Simulation summary

monoclinic hafnium zirconium titanium silicide (Hf2ZrTiSi4) (space group Pm), (010) biaxial strain, ε = +0.8% | PET-OMAD-S (machine-learned potential) | volume: 16.5 Å³ per atom
trigonal Ga2Al4AsPSb4 (space group P3m1), (0001) biaxial strain, ε = -1.6% | PBE | volume: 26.7 Å³ per atom
zinc blende gallium(III) nitride | MS2 | volume: 11.8 Å³ per atom; vs expt.: GaN (P63mc): volume = 11.52 Å³/atom (diffraction)
NbSi4C5 (space group R3m) | PBE | volume: 11.2 Å³ per atom
tetragonal strontium molybdenum chromium oxide (Sr2MoCrO6) (space group P4/mmm), (001) biaxial strain, ε = +2% | PET-OMat-S (machine-learned potential) (remark: not the ground state) | volume: 13.0 Å³ per atom
TiO2 (space group Fd-3m), -1.5% biaxial strain in the (001) plane | PBE+U | volume: 25.4 Å³ per atom; vs expt.: unstrained TiO2 (P42/mnm): volume = 10.38 Å³/atom (diffraction)
rhombohedral aluminum hafnium zirconium carbide (Al4HfZrC5) (space group R3m) | PBE | volume: 12.0 Å³ per atom
tetragonal Mg5S2Se2Te (space group I-4m2) | PBE | volume: 26.6 Å³ per atom
cubic cesium rubidium platinum iodide (CsRbPtI6) (space group F-43m), (111) biaxial strain, ε = -2.4% | revTPSS | volume: 40.5 Å³ per atom
HfZrNbN3 (space group I4mm) | PET-MAD-S 1.6 (machine-learned potential) | volume: 11.6 Å³ per atom
rock salt lead(II) telluride (space group Fm-3m) | GFN1-xTB (tight binding) | volume: 30.2 Å³ per atom; vs expt.: volume = 33.90 Å³/atom (diffraction)
β-lithium aluminide (space group Fd-3m) | PBE | volume: 16.0 Å³ per atom
CuAl3 (space group P4/mmm) | PET-OMat-S (machine-learned potential) | volume: 14.9 Å³ per atom
monoclinic platinum palladium silicide (PtPdSi2) (space group Pm) | r²SCAN | volume: 15.0 Å³ per atom
half-Heusler TiNiSn (space group F-43m), +1.5% biaxial strain in the (001) plane | rev-vdW-DF2 | volume: 18.0 Å³ per atom; vs expt.: unstrained TiNiSn (F-43m): volume = 17.44 Å³/atom (diffraction)
hexagonal niobium diboride | r²SCAN | volume: 9.2 Å³ per atom
hexagonal intermetallic ScNi5 (space group P6/mmm), -0.8% [0001] uniaxial strain | PET-OMat-S (machine-learned potential) | volume: 12.7 Å³ per atom; vs expt.: unstrained ScNi5 (P6/mmm): volume = 12.34 Å³/atom (diffraction)
tetragonal zirconium(IV) selenide (space group P42/nmc) | optB88-vdW | volume: 24.3 Å³ per atom
tetragonal LaScB4C4 (space group P4/m) | PBE | volume: 10.6 Å³ per atom
zinc-blende AlAs (space group F-43m) | GFN1-xTB (tight binding) | volume: 21.7 Å³ per atom; vs expt.: volume = 22.67 Å³/atom (diffraction)
GeSi3C3Sn (space group R3m) | PBE | volume: 14.4 Å³ per atom
Li2TaNbO6 (space group R3) | PBE | volume: 10.8 Å³ per atom
Ti2SiGeO8 (space group Imm2) | rigid-ion Morse (force field) | volume: 9.7 Å³ per atom
BePb4SSe4 (space group I4mm), at 1.5 GPa | rev-vdW-DF2 | volume: 25.8 Å³ per atom
Cd3ZnTe2Se2 (space group Pm), -1.5% biaxial strain in the (001) plane | PBE+D4 | volume: 29.8 Å³ per atom
rhombohedral lead hafnium titanium oxide (Pb2HfTiO6) (space group R3m) | PBEsol | volume: 13.2 Å³ per atom
monoclinic ZrO2 (space group P21/c), -0.75% biaxial strain in the (010) plane | rigid-ion Morse (force field) | volume: 11.7 Å³ per atom; vs expt.: unstrained ZrO2 (P21/c): volume = 11.72 Å³/atom (diffraction)
rhombohedral ruthenium cobalt silicide (RuCoSi4) (space group R-3m) | PBEsol | volume: 13.6 Å³ per atom
stannite copper cadmium tin selenide | CHGNet 0.3.0+D3(BJ) (machine-learned potential) | volume: 24.3 Å³ per atom; vs expt.: volume = 24.26 Å³/atom (diffraction)
tellurium-I, -1.6% [11-20] uniaxial strain | WC | volume: 31.6 Å³ per atom; vs expt.: unstrained Te (P3121): volume = 34.00 Å³/atom (diffraction)
Mn3Pt (space group Pm-3m) | MACE-MPA-0 (machine-learned potential) (remark: not the ground state) | volume: 13.5 Å³ per atom; vs expt.: volume = 14.08 Å³/atom (diffraction)
tetragonal intermetallic WAl (space group P4/mmm) | MACE-MPA-0 (machine-learned potential) | volume: 15.4 Å³ per atom